Q: What does GGA-PBEsol give for a neutral vacancy on the Zn sublattice (next to 1 Se and 3 Te) in ordered ZnSe0.5Te0.5 in P3m1, #156 (biaxial ε_∥ = +3% on (0001), 36 atoms/cell)?
A: The calculated maximum bandgap in the neighbourhood of the Fermi energy is 0.454 eV and the calculated HOMO-LUMO energy gap ΔE_HL is 0.000 eV.
In experiments on undoped ZnSe0.5Te0.5 (alloy, F-43m), the band gap is 2.12 eV.

Task: estimate the r²SCAN result for rh-indium sesquioxide.
Answer: calculated maximum bandgap in the neighbourhood of the Fermi energy 1.775 eV and calculated HOMO-LUMO energy gap ΔE_HL 1.775 eV
In the lab, In2O3 (R-3c) shows a band gap of 3.0 eV (corundum type, approximate).

Q: What does GGA-PBE give for a neutral vacancy on the Mg sublattice in ordered Mg0.5Zn0.5O in R-3m, #166 (periodic cell with 28 atoms) (remark: doubtful: the moment doesn't fit the electron count, so bands are partly filled on this k-mesh)?
A: The calculated maximum bandgap in the neighbourhood of the Fermi energy is 2.794 eV and the calculated HOMO-LUMO energy gap ΔE_HL is 0.000 eV.
As measured, Mg0.5Zn0.5O (alloy) has a band gap of 4.5 eV (film).

Task: estimate the GGA-PBEsol result for Cd at the Sb position (site 1 of 3) in a sheet of BiSb3Se6 (1/6 substitution).
Answer: calculated maximum bandgap in the neighbourhood of the Fermi energy 0.600 eV and calculated HOMO-LUMO energy gap ΔE_HL 0.000 eV

Task: estimate the PBE+D3(BJ) result for Sb substituting for Hf in 1T-HfS2 in P-3m1 (1 in 9).
Answer: calculated maximum bandgap in the neighbourhood of the Fermi energy 0.750 eV and calculated HOMO-LUMO energy gap ΔE_HL 0.000 eV
Measurements on undoped HfS2 (P-3m1) find a band gap of 1.96 eV (indirect).

Task: estimate the GGA-PBEsol result for a neutral vacancy on the Cu sublattice in Cu3TeS3Cl in R3m, #160 (periodic cell with 32 atoms).
Answer: calculated maximum bandgap in the neighbourhood of the Fermi energy 0.879 eV and calculated HOMO-LUMO energy gap ΔE_HL 0.000 eV

Task: estimate the PBE+D3(BJ) result for a neutral vacancy on the Na sublattice in NaLiO in P6_3/mmc, #194 (periodic cell with 24 atoms).
Answer: calculated maximum bandgap in the neighbourhood of the Fermi energy 2.972 eV and calculated HOMO-LUMO energy gap ΔE_HL 0.000 eV

Q: What does PBE0@PBE give for neutral In on the Ga site in ordered In0.75Ga0.25P in P-43m, #215 (periodic cell with 32 atoms)?
A: The calculated maximum bandgap in the neighbourhood of the Fermi energy is 2.251 eV and the calculated HOMO-LUMO energy gap ΔE_HL is 2.251 eV.
Experiment gives In0.75Ga0.25P (P63mc) a band gap of 1.6 eV (nanostructure, 10 K, photoluminescence assigned to band-to-band emission).

Q: What does RPBE give for a neutral vacancy on the O sublattice (site 3 of 3) in Al2O3 (aluminium oxide) in R3m, #160 (periodic cell with 35 atoms)?
A: The calculated maximum bandgap in the neighbourhood of the Fermi energy is 3.462 eV and the calculated HOMO-LUMO energy gap ΔE_HL is 3.462 eV.
When undoped Al2O3 (α, R-3c) is measured, the band gap is 8.7 eV (single crystal).

Task: estimate the GGA-PBEsol result for Cs2ZrBr3I3 in R3m.
Answer: calculated maximum bandgap in the neighbourhood of the Fermi energy 1.865 eV and calculated HOMO-LUMO energy gap ΔE_HL 1.865 eV

Q: What does GGA-PBEsol give for Y2TaNbO7N in P1, #1 (two solute atoms near each other)?
A: The calculated maximum bandgap in the neighbourhood of the Fermi energy is 1.950 eV and the calculated HOMO-LUMO energy gap ΔE_HL is 1.950 eV.

Q: What does HSE give for SbSeI (antimony selenoiodide) in Pnma, #62?
A: The calculated maximum bandgap in the neighbourhood of the Fermi energy is 1.918 eV and the calculated HOMO-LUMO energy gap ΔE_HL is 1.918 eV.
In experiments on it, the band gap is 1.61 eV (SbSI type).

Q: What does GGA-PBEsol give for B at the Si position (site 1 of 5) in Ge7Si5 in P3m1, #156 (1/15 substitution)?
A: The calculated maximum bandgap in the neighbourhood of the Fermi energy is 0.366 eV and the calculated HOMO-LUMO energy gap ΔE_HL is 0.000 eV.

Q: What does PBEsol0 give for Ge at the Sn position in zinc-blende Sn0.5Si0.5 (1/16 substitution)?
A: The calculated maximum bandgap in the neighbourhood of the Fermi energy is 1.511 eV and the calculated HOMO-LUMO energy gap ΔE_HL is 1.511 eV.

Task: estimate the r²SCAN result for O at the N position (site 1 of 2) in beta-silicon nitride (1/24 substitution).
Answer: calculated maximum bandgap in the neighbourhood of the Fermi energy 4.729 eV and calculated HOMO-LUMO energy gap ΔE_HL 0.000 eV
In experiments on undoped Si3N4 (amorphous), the band gap is 5.0 eV (approximate value).

Task: estimate the r²SCAN result for a neutral vacancy on the O sublattice (next to 2 Zr) in Pb2ZrTiO6 (PZT 50/50) in Pmm2, #25 (periodic cell with 30 atoms).
Answer: calculated maximum bandgap in the neighbourhood of the Fermi energy 1.542 eV and calculated HOMO-LUMO energy gap ΔE_HL 0.864 eV